DFT results

Cu2La (space group P6/mmm, hexagonal); DFT-LDA; volume: 19.2 Å³/atom; vs lab value: volume 20.81 Å³/atom (diffraction)
Sn2LaNaO6 (space group Fm-3m, cubic); MACE-MPA-0 (machine-learned potential); volume: 13.5 Å³/atom
TiIrO4 (space group Cmmm), +2% uniaxial strain along [001]; MACE-MPA-0 (machine-learned potential); volume: 11.1 Å³/atom
Cu9NiPt2 (space group P4/mmm, tetragonal), -1% biaxial strain in the (110) plane; EAM (force field); volume: 11.6 Å³/atom
VPbO2S (space group P4/mmm, tetragonal), at 3 GPa; MACE-MPA-0 (machine-learned potential); volume: 15.6 Å³/atom
MgZnSn4O10 (space group Amm2); SevenNet-0 (machine-learned potential); volume: 13.6 Å³/atom
FeZnSe2 (space group P-4m2, tetragonal), -1% uniaxial strain along [001]; rev-vdW-DF2; volume: 21.0 Å³/atom
cubic strontium titanium trioxide (space group Pm-3m, cubic), +1.5% biaxial strain in the (001) plane; GGA-PBEsol; volume: 12.1 Å³/atom; vs lab value: unstrained SrTiO3 (Pm-3m): volume 11.85 Å³/atom (diffraction)
TaTiPb2O6 (space group P4/mmm, tetragonal), at 12 GPa; GGA-PBEsol; volume: 12.0 Å³/atom
ordered W0.75Mo0.25Si2 (space group C2/m, monoclinic), -3% biaxial strain in the (010) plane; PET-OMat-S (machine-learned potential); volume: 13.0 Å³/atom
Ti3WSi4 (space group Pmm2, orthorhombic); r²SCAN; volume: 14.8 Å³/atom
Ta2Nb2AsP3 (space group C2), -3% uniaxial strain along [010]; optB86b-vdW; volume: 16.0 Å³/atom
ordered Sc0.5In0.5N (space group P3m1, trigonal); GGA-PBEsol; volume: 14.8 Å³/atom
HfSnSiO6 (space group P2, monoclinic), at 4.5 GPa; GGA-PBEsol; volume: 18.7 Å³/atom
Ga3InN3Sb (space group P3m1, trigonal), +1% biaxial strain in the (0001) plane; GFN1-xTB (tight binding); volume: 15.8 Å³/atom
AlB5N6 (space group Amm2, orthorhombic); DFT-LDA; volume: 9.6 Å³/atom
Ag3Ni (space group Pm-3m, cubic); GGA-PBE; volume: 16.0 Å³/atom
rock-salt indium mononitride; PBE+rVV10L; volume: 12.9 Å³/atom; vs lab value: InN (P63mc): volume 15.39 Å³/atom (diffraction)
Ge2SbInS5 (space group P3m1, trigonal); rVV10; volume: 23.0 Å³/atom
ordered Ta0.75Nb0.25C (space group Cmmm, orthorhombic); GGA-PBEsol; volume: 11.0 Å³/atom
2H delafossite silver aluminium oxide; WC; volume: 11.1 Å³/atom; vs lab value: volume 11.09 Å³/atom (diffraction)
Fe2CuPt3Ni2 (space group Pmmm); GGA-PBEsol (remark: not the ground state); volume: 12.8 Å³/atom
SnHg2Se4 (space group I-4, tetragonal), -3% biaxial strain in the (001) plane; DFT-LDA; volume: 26.1 Å³/atom; vs lab value: unstrained SnHg2Se4 (I-4): volume 27.55 Å³/atom (diffraction)
RuZrSr2O6 (space group Pmna, orthorhombic); vdW-DF2; volume: 14.2 Å³/atom